Calculated properties

formula, symmetry, system, method, remark, result, lab value
HfTiSi2 (hafnium titanium silicide), P21/m, "(110) facet, 9.0 Å film", DFT-PBE, -, mean nearest-neighbour distance 2.507 Å; film thickness measured between the outermost atomic centers 7.804 Å; shortest interatomic contact 2.375 Å, -
AlGaAs2 (aluminum gallium arsenide), Cm, -, DFT (LDA), -, crystal density 4.580 g/cc; mean nearest-neighbour distance 2.436 Å; cell length a 14.78 Å; b-axis lattice constant 3.975 Å; unit-cell parameter c 6.875 Å; lattice angle β of the conventional cell 117.7 deg, -
orthorhombic B2Ru, -, "(100) facet, 7.1 Å film", DFT (LDA), -, density of states N(E) averaged over approximately EF ± 0.2 eV 0.287 states/eV per atom, -
TaN (tantalum nitride), P-6m2, "neutral B interstitial, under -2.4% of biaxial strain in the (0001) plane, 36-atom cell", DFT-PBE, -, density of states N(E) averaged over approximately EF ± 0.4 eV 0.202 states/eV per atom, -
L12 Ni3Pd, Pm-3m, -, DFT-PBE, -, total magnetic moment per atom 0.6 Bohr magnetons per atom, "Ni0.75Pd0.25 (alloy, Fm-3m): saturation moment per atom = 0.59 μB"
ZrTe2 (zirconium telluride), P-3m1, -, PET-OMAD-S (machine-learned potential), doubtful: it includes the strain energy of another functional's geometry, formation energy from the elements -0.9 eV per atom, "formation enthalpy = -1.016 eV/atom (powder, 298.15 K, fluorine combustion calorimetry)"
intermetallic ZrMo2, I41/amd, "Nb on the Zr site, under -0.8% of biaxial strain in the (001) plane, 1 in 8", rev-vdW-DF2, -, density of states N(E) averaged over approximately EF ± 0.4 eV 0.645 states/eV per atom, -
CoNiAl2, Cmcm, "(001) surface, 4.1 Å film", DFT-PBE, -, electron work function 4.7 eV, -
AlInGa2O6 (aluminum indium gallium oxide), R3, "neutral In-on-Al antisite, 40-atom cell, from the pure elements", DFT-r2SCAN, doubtful, formation energy E_f 4.2 eV, -
intermetallic Ti4Fe3Co, Im-3m, -, PET-OMat-S (machine-learned potential), -, formation energy from the elements -0.4 eV per atom, -
YPt2Si2 (yttrium platinum silicide), P4/nmm, -, DFT-PBEsol, doubtful: it includes the strain energy of another functional's geometry, formation energy from the elements -1.1 eV per atom, -
GaSc5N6 (gallium scandium nitride), Pm, "neutral Ga self-interstitial, 24-atom cell, from the pure elements", DFT-PBEsol, -, formation energy E_f 4.1 eV, -
Al4As3P, P-43m, "neutral Al-on-P antisite, 64-atom cell", DFT-PBE, -, total magnetization of the cell 2 Bohr magnetons; largest single-site spin moment (m_max) 0.183 Bohr magnetons, -
In4PAs2Sb, R3m, "neutral P-on-Sb antisite, 32-atom cell, from the pure elements", PBE+D3(BJ), doubtful: it includes the strain energy of another functional's geometry, formation energy E_f -0.5 eV, -
RuPdSi4 (ruthenium palladium silicide), R-3m, -, DFT-PBEsol, -, density of states N(E) averaged over approximately EF ± 0.4 eV 0.351 states/eV per atom, -
AsNbPTa, Imm2, "(010) facet, 3.4 Å film", DFT-r2SCAN, -, valence band maximum below the vacuum level 5.0 eV, -
SnTiO4 (tin titanium oxide), I41md, "(110) facet, 7.1 Å film", DFT-PBE, -, surface energy σ 0.8 J m-2, -
beta-ClNZr, -, "freestanding sheet, 2 layers", r2SCAN+D3(BJ), -, mean nearest-neighbour distance 2.337 Å; distance between the outermost atomic planes 15.45 Å; mean interlayer spacing ⟨d⟩ 9.223 Å, -
CaPdPb, P-62m, -, DFT-PBEsol, -, cell length a 7.901 Å; unit-cell parameter c 3.760 Å, "a = 7.845, c = 3.883 Å (diffraction)"
Sc2InN3 (scandium indium nitride), P21/m, -, DFT-PBE, doubtful: it includes the strain energy of another functional's geometry, formation energy from the elements -1.3 eV per atom, -
Co, Fm-3m, "Mn substituting for Co, 12.5% Mn", DFT-PBEsol, -, spin polarisation near the Fermi level -26.26 %; total magnetization of the cell 12.84 Bohr magnetons; largest single-site spin moment (m_max) 2.076 Bohr magnetons, -
L12-ordered AgAu3, -, "Cu on the Ag site, 1 in 8", DFT (LDA), -, density of states N(E) averaged over approximately EF ± 0.4 eV 0.280 states/eV per atom, -
Mg4AlSb, R-3m, "neutral Sb-on-Mg antisite (10-fold site), 24-atom cell", PBE+D3, doubtful, density of states N(E) averaged over approximately EF ± 0.4 eV 0.259 states/eV per atom, -
Zr3TaC4 (zirconium tantalum carbide), R-3m, "neutral Zr vacancy defect (site 2 of 2), 32-atom cell, from the pure elements", PET-MAD-S 1.6 (machine-learned potential), -, formation energy E_f 9.0 eV, -